Calculated properties

In the lab, NbSi2 (P6222) shows a bulk modulus of 191.5 GPa (single crystal, resonant ultrasound spectroscopy). Calculations on NbSi₂ (niobium disilicide) (Cmcm, No. 63) with hybrid DFT (HSE06) yield a compression modulus of 171 GPa.
With PET-OMat-S (machine-learned potential), we obtain for Co₅Ge₃ (Cmmm, No. 65) a compression modulus of 181 GPa.
Calculations on C₄MoZr₄ (I4/m, No. 87) with PET-OMat-S (machine-learned potential) yield a compression modulus of 194 GPa.
Calculations on In₅N₄P (I-4m2, No. 119) with MACE-MPA-0 (machine-learned potential) yield a compression modulus of 96 GPa.
As measured, unstrained MgSiN2 (Pna21) has a bulk modulus of 184 GPa (powder). Calculations on MgSiN₂ (magnesium silicon nitride) (Cm, No. 8) (at the lattice parameters of MgGeN₂) with DFT (r2SCAN) yield a compression modulus of 117 GPa.
Calculations on Al₂Co₃Mo₃ (R32, No. 155) with EAM (force field) yield a compression modulus of 139 GPa.
With MACE-MPA-0 (machine-learned potential), we obtain for CuOScTe (P4/nmm, No. 129) a compression modulus of 71 GPa.
Calculations on GeSc₆Se₂Te₃ (C2/m, No. 12) (at the lattice parameters of Y₆GeTe₃Se₂) with DFT (PBEsol) yield a compression modulus of 36 GPa.
Calculations on FeSbTi (P6₃mc, No. 186) with SevenNet-0 (machine-learned potential) (remark: doubtful: it relaxed to a cell whose proportions differ from the given one's by over 8%) yield a compression modulus of 126 GPa.
Calculations on MoNbTa₄ (C2/m, No. 12) (at the lattice parameters of NbW₄Mo) with DFT (r2SCAN) yield a compression modulus of 281 GPa.
When CO2 (Pa-3) is measured, the bulk modulus is 8 GPa (from measured speeds of sound). Calculations on CO₂ (carbon dioxide) (R-3m, No. 166) with rVV10 yield a compression modulus of 11 GPa.
Calculations on Ir₂MnSn₄ (R-3m, No. 166) with MACE-MPA-0 (machine-learned potential) (remark: not the ground state) yield a compression modulus of 99 GPa.